Computed values

calcium lead platinum oxide CaPbPt3O8 (R3m, No. 160), +3% uniaxial deformation along [11-20] by LDA -> calculated lowest direct band-gap energy E_dir 0.471 eV
cobalt aluminide (CoAl) (P-6m2, No. 187) by GGA-PBE -> magnetic moment 0.32 μB per atom
SrAlSiH (P3m1, No. 156) by SCAN -> formation energy per atom -0.53 eV/atom
ordered In0.75Ga0.25Se0.75S0.25 (P3m1, No. 156) by PBE+rVV10L -> electron effective mass m* 0.08 m0
Nb8C3N5 (Amm2, No. 38) by LDA -> N(E) within ~0.4 eV of E_F 0.417 states/eV per atom
lithium cobalt chromium oxide Li2CoCr3O8 (P-1, No. 2) by PBE+U -> formation energy per atom -2.08 eV/atom
Hf2SnSiO8 (Immm) by r²SCAN -> formation energy per atom -3.05 eV/atom
Sn2CGe (P3m1) by LDA (remark: doubtful: it includes the strain energy of another functional's geometry) -> formation energy per atom 0.70 eV/atom
WMo3S8, sheet, +4.5% uniaxial strain along a shortest lattice vector by HSE06@PBE -> calculated VBM–CBM gap 1.83 eV
LuMnSi2 (Pnma) by GGA-PBE -> cell length a 6.509 angstrom, lattice constant b 6.080 angstrom, length of lattice vector c 6.403 angstrom
ordered Sn0.5Ge0.5Se2, sheet by LDA -> ionization potential 6.12 eV
indium gallium aluminum antimonide In3GaAl2Sb6 (Cm, No. 8), +1.6% (100) biaxial strain, out-of-plane dimension fixed by PET-OMAD-S+D3(BJ) (machine-learned potential) -> elastic strain energy 5.311 meV per atom, mean in-plane stress (negative in compression) 1.681 GPa
thallium monoselenide (TlSe) (P6_3/mmc, No. 194), initial structure: NiAs type by GGA-PBE -> N(E) within ~0.2 eV of E_F 0.359 states/eV per atom, total energy with respect to the I4/mcm structure 39.35 meV per atom
titanium manganese oxide TiMn5O8 (C2/m, No. 12) by PBE+U -> volume per atom 12.0 Å³/atom
rock-salt lead sulfide by GW (G0W0@LDA) -> calculated VBM–CBM gap 0.77 eV [experimental value: band gap 0.41 eV (cubic, 298 K)]
hafnium tungsten oxide HfWO5 (C2, No. 5), biaxial ε_∥ = +3.6%, (100) plane by SCAN (remark: doubtful) -> reciprocal of the direction-averaged inverse hole effective mass 3.264 m0
hafnium zirconium nitride Hf2Zr5N7 (R-3m, No. 166), biaxial ε_∥ = -2.25%, (0001) plane by LDA -> N(E) within ~0.4 eV of E_F 0.312 states/eV per atom
B27 titanium monosilicide, biaxial ε_∥ = +3%, (001) plane by GGA-PBEsol -> N(E) within ~0.2 eV of E_F 0.311 states/eV per atom, elastic strain energy 25.32 meV per atom, mean in-plane stress (negative in compression) 8.778 GPa
PtNiSi (F-43m), at 5 GPa by GGA-PBE -> lowest optical phonon frequency at Γ (imaginary shown as negative) 190.9 cm^-1
NbAg intermetallic (P4/nmm, No. 129), biaxial ε_∥ = +0.5%, (001) plane by r²SCAN -> cell length a 3.439 angstrom, length of lattice vector c 6.086 angstrom, mass density 9.263 g cm⁻³, mean nearest-neighbour distance 2.795 angstrom, smallest first-neighbour distance of silver 2.815 angstrom, longest Ag–neighbour distance in the first coordination sphere 3.439 angstrom
Cu3Au-type TiZn3, -1% uniaxial deformation along [110] by SevenNet-l3i5 (machine-learned potential) -> elastic strain energy 0.499 meV per atom, uniaxial tensile stress (negative in compression) -1.071 GPa
CoPt2Ni (Pmmm) by EAM (force field) -> volume per atom 12.8 Å³/atom
FeZn13 intermetallic (C2/m, No. 12), +1.6% (001) biaxial strain, out-of-plane dimension fixed by GGA-PBE -> N(E) within ~0.4 eV of E_F 0.287 states/eV per atom
indium nitride (InN) (P-6m2, No. 187) by PET-OMAD-S (machine-learned potential) -> volume per atom 13.1 Å³/atom [experimental value: InN (P63mc): volume 15.39 Å³/atom (diffraction)]
titanium orthosilicate (TiSiO4) (P2, No. 3) by SevenNet-l3i5 (machine-learned potential) -> lowest optical phonon frequency at Γ (imaginary shown as negative) 16.92 cm^-1
InGa2AlAs4 (Cm), +1.5% uniaxial strain along [001] by TASK -> electron effective mass m* 0.10 m0
W (Im-3m) by RPBE -> N(E) within ~0.2 eV of E_F 0.444 states/eV per atom, mean Fermi speed 7.892 10⁵ m/s, ħω_p (directional average) 7.276 eV, direction-averaged ρλ 8.855 10⁻¹⁶ Ω m² [experimental value: plasma energy 6.4 eV; W (Im-3m): product of resistivity and mean free path 10.1 10⁻¹⁶ Ω m² (film, by Fuchs' model, Fuchs-Sondheimer fit of resistivity against thickness)]
Fe2PtNi intermetallic (Pmmm, No. 47), biaxial ε_∥ = +1.6%, (010) plane by GGA-PBEsol -> volume per atom 12.3 Å³/atom
fcc cobalt by r²SCAN -> volume per atom 10.8 Å³/atom [experimental value: volume 11.13 Å³/atom (diffraction)]
SnAsSe3, sheet by GGA-PBE -> EA 4.42 eV
niobium zirconium oxide Nb3ZrO8 (Pmm2, No. 25) by GGA-PBEsol -> formation energy per atom -2.67 eV/atom
LaYGa2O6 (P4/mmm) by WC -> calculated lowest direct band-gap energy E_dir 3.504 eV